NbBiPb<sub>2</sub>O<sub>6</sub> [P4/mmm] by LDA (remark: doubtful: it includes the strain energy of another functional's geometry) → formation energy -1.72 eV per atom
MoNiSr<sub>2</sub>O<sub>6</sub> [I4/m], uniaxial [100] strain of +3% by r²SCAN+rVV10 → largest spin moment on one atom 1.675 μB [experiment: unstrained MoNiSr2O6 (I4/m): ordered moment = 1.92 μB (for Ni, 2 K, neutron powder diffraction)]
TlMn<sub>2</sub>V [Fm-3m], at the lattice parameters of VMn<sub>2</sub>Al by GGA-PBEsol (remark: doubtful) → elastic Debye temperature 368.3 K
Sn5Si [P-3m1] by PET-MAD-S 1.6 (machine-learned potential) → elastic constant C44 19.51 GPa, Poisson's ratio (Hill average) 0.287, Vickers hardness (empirical estimate) 3.292 GPa, longitudinal speed of sound in a polycrystal 3.724 km/s, transverse speed of sound in a polycrystal 2.037 km/s, elastic Debye temperature 211.4 K